Calculated properties

ZrNb4C2N3 [R-3m], at 5 GPa by vdW-DF-cx -> average volume per atom 11.0 Å^3/atom
PbMgS2 [R3m] by vdW-DF-cx -> average volume per atom 28.7 Å^3/atom
c-BN, +1% biaxial strain in the (001) plane by PBE -> average volume per atom 6.1 Å^3/atom; vs experiment: unstrained BN (F-43m): volume 5.91 Å³/atom (diffraction)
rhombohedral YOF [R-3m], started as R-3m by SevenNet-l3i5 (machine-learned potential) -> average volume per atom 13.6 Å^3/atom; vs experiment: volume 13.10 Å³/atom (diffraction)
Pb6Se5Te [P3m1] by PBE -> average volume per atom 37.9 Å^3/atom
WMo3S3Se5 [P3m1] by PBE+D3(BJ) -> average volume per atom 18.8 Å^3/atom
Li3SrGaTe4 [P-43m] by r2SCAN -> average volume per atom 31.6 Å^3/atom
hexagonal CdTe [P6_3mc] by Stillinger-Weber (force field) -> average volume per atom 34.0 Å^3/atom; vs experiment: CdTe (F-43m): volume 34.01 Å³/atom (diffraction)
Mn2V3O8 [P6_3mc] by PBE+U -> average volume per atom 11.7 Å^3/atom
MgCd2ZnSe4 [Pm] by MACE-MPA-0 (machine-learned potential) -> average volume per atom 27.8 Å^3/atom
GeZr2O6 [C2] by PBE -> average volume per atom 21.4 Å^3/atom
Cu3PSb [Pmm2] by PBEsol -> average volume per atom 16.6 Å^3/atom
CuAsTe2 [R3m], at 4 GPa by PBE -> average volume per atom 22.4 Å^3/atom
Mo2Ti2CN [Pm] by PBE -> average volume per atom 12.3 Å^3/atom
Ge2Sn [I4/mmm] by GFN1-xTB (tight binding) -> average volume per atom 17.8 Å^3/atom
L11 PtCo by PET-OMat-S (machine-learned potential) -> average volume per atom 13.6 Å^3/atom; vs experiment: PtCo (P4/mmm): volume 13.34 Å³/atom (diffraction)
Hf5CN4 [R-3m], +1.5% biaxial strain in the (0001) plane by PBE -> average volume per atom 12.1 Å^3/atom
Li3Co2NiO6 [C2/m], -0.8% biaxial strain in the (001) plane by PBEsol -> average volume per atom 8.0 Å^3/atom
InGa2PAs2 [P3m1] by r2SCAN -> average volume per atom 23.8 Å^3/atom
FePtNi [P3m1], +2% biaxial strain in the (0001) plane by optB86b-vdW -> average volume per atom 13.2 Å^3/atom
BaSrZr2O6 [P4/mmm], +2.4% uniaxial strain along [001] by MACE-MPA-0+D3(BJ) (machine-learned potential) -> average volume per atom 15.1 Å^3/atom
Pd3Ni5 [Pm], +1.2% biaxial strain in the (001) plane by SevenNet-0 (machine-learned potential) -> average volume per atom 12.9 Å^3/atom
NbW [Cmmm], +1.5% uniaxial strain along [010] by optB88-vdW -> average volume per atom 17.1 Å^3/atom
In5Sn [C2/m], +0.75% biaxial strain in the (010) plane by PET-OMat-S (machine-learned potential) -> average volume per atom 28.0 Å^3/atom
BaPbSr2Hf4O12 [I4/mmm], at 10 GPa by PBE -> average volume per atom 13.7 Å^3/atom
α-quartz SiO2 by rigid-ion Morse (force field) -> average volume per atom 12.7 Å^3/atom; vs experiment: volume 12.55 Å³/atom (diffraction)
rutile VO2 [P42/mnm] by PBEsol -> average volume per atom 9.6 Å^3/atom; vs experiment: volume 9.77 Å³/atom (diffraction)
zinc-blende CdS, -1.5% biaxial strain in the (111) plane by PBE -> average volume per atom 25.7 Å^3/atom; vs experiment: unstrained CdS (F-43m): volume 24.81 Å³/atom (diffraction)
Ti2NiAl5 [P2] by r2SCAN -> average volume per atom 15.1 Å^3/atom
2H-AlN, -3% uniaxial strain along [11-20] by PBE -> average volume per atom 10.5 Å^3/atom; vs experiment: unstrained AlN (P63mc): volume 10.43 Å³/atom (diffraction)
AlBP2 [P-6m2] by LDA -> average volume per atom 19.3 Å^3/atom
LaMnFeIr2As12 [P-1] by PBE -> average volume per atom 18.1 Å^3/atom